Calculated properties

With PW91, we obtain for the (001) surface of Si (elemental silicon) (H-capped slab of thickness 21.7 Å) a calculated minimum direct band gap of 0.809 eV. Experimentally, bulk Si (Fd-3m) has a smallest direct gap of 3.4 eV (298 K, at Γ).
Calculations on rutile-type zirconium oxide (100) (t_film = 12.3 Å) with GGA-PBEsol yield a calculated minimum direct band gap of 3.625 eV. As measured, bulk ZrO2 (monoclinic, P21/c) has a smallest direct gap of 5.3 eV (electron energy loss spectroscopy).